First-principles data

PdLiPt₃ [P2/m] by optB88-vdW (remark: doubtful: it includes the strain energy of another functional's geometry) → enthalpy of mixing ΔH_mix from the R3̄m end members Pt₃Pd₂ and Pt₃Li₂ -64.78 meV/atom
alpha-quartz GeO₂(0001), film 5.7 angstroms in thickness by GGA-PBEsol → electron affinity (EA) 6.06 eV
Cr₂WP₃(112̄0) [P6̄m2], film 7.8 angstroms in thickness by GGA-PBEsol (remark: doubtful) → surface energy 2.77 J m⁻²
Bi₂Se₃ [Pnma] by HSE06@PBE → calculated maximum bandgap in the neighbourhood of the Fermi energy 1.318 eV, calculated ε(lowest unoccupied) − ε(highest occupied) 1.318 eV [observed: Bi2Se3 (rhombohedral alpha, R-3m): band gap = 0.35 eV]
hexagonal MnFeP [P-62m] by r²SCAN → formation enthalpy -0.55 eV per atom
Sn₂Mo(0001) [P6₂22], film 12.3 angstroms in thickness by GGA-PBEsol → average nearest-neighbor distance ⟨dNN⟩ 2.773 Å, slab thickness between the outermost nuclei 10.13 Å, minimum atomic pair distance r_min 2.670 Å
WS₂ [P6₃/mmc], Cl dopant on a S site, 1 of 16 replaced by PBE+D3(BJ) (remark: doubtful) → total magnetization of the cell 0.135 μ_B, largest local spin magnetic moment μ_spin 0.028 μ_B
BaNi2P2 [I4/mmm] by GGA-PBE → near-Fermi-level density of states (DOS, window half-width ≈ 0.2 eV) 0.737 states/eV per atom